| Compound | Space group | System | Method | Remark | Result | lab value |
|---|---|---|---|---|---|---|
| As4SiS8 | F-43m | at 4.5 GPa | TASK | - | hole effective mass (harmonic mean over directions) 0.564 mₑ; median optical excitation energy 4.445 eV | - |
| Ti4C5 | I4/m | - | N12 | doubtful: it includes the strain energy of another functional's geometry | formation energy 0.09 eV/atom | - |
| SrPbHfNbO6 | P4/nmm | - | MACE-MPA-0 (machine-learned potential) | - | formation energy -2.79 eV/atom | - |
| MgZrN2 | I41/amd | - | DFT (PBEsol) | - | unit-cell edge length a 4.442 angstrom; lattice constant c 9.149 angstrom; crystallographic density Dx 5.282 g/cm3; mean NN distance 2.207 angstrom | - |
| Co5Cu2 | Immm | - | HSEsol | - | net magnetization 1.37 μB/atom | - |
| wolframite-type MnMoO4 | - | - | r2SCAN meta-GGA | not the ground state | maximum local spin moment 4.391 Bohr magnetons; median optical excitation energy 3.733 eV | - |
| Ge4SiC | P3m1 | at 5 GPa | GAM | - | near-Fermi-level density of states (DOS, window half-width ≈ 0.2 eV) 0.099 states/eV per atom | - |
| Ba3ZnO4 | Amm2 | - | MACE-MPA-0 (machine-learned potential) | - | volume 23.5 A^3/atom | - |
| L21-TiNi2Al | - | +1.6% biaxial strain in the (001) plane | DFT (PBEsol) | - | near-Fermi-level density of states (DOS, window half-width ≈ 0.2 eV) 0.862 states/eV per atom; average Fermi velocity 2.861 10⁵ m/s; ΔE vs. the undeformed cell 3.980 meV/atom; average of the two in-plane principal stresses (tension taken as positive) 3.085 GPa | - |
| Nb2WMo | Fm-3m | - | SevenNet-l3i5 (machine-learned potential) | without LO-TO splitting | highest optical phonon frequency at Γ 167 1/cm | - |
| NbMnSb | P4/nmm | - | N12 | - | near-Fermi-level density of states (DOS, window half-width ≈ 0.2 eV) 0.915 states/eV per atom | - |
| beta-WB | Cmcm | +1.6% uniaxial strain along [010], other dimensions held | HISS+SOC | - | theoretical energy band gap 0.00 eV | unstrained WB (Cmcm): band gap 0 eV (a metal, no gap) |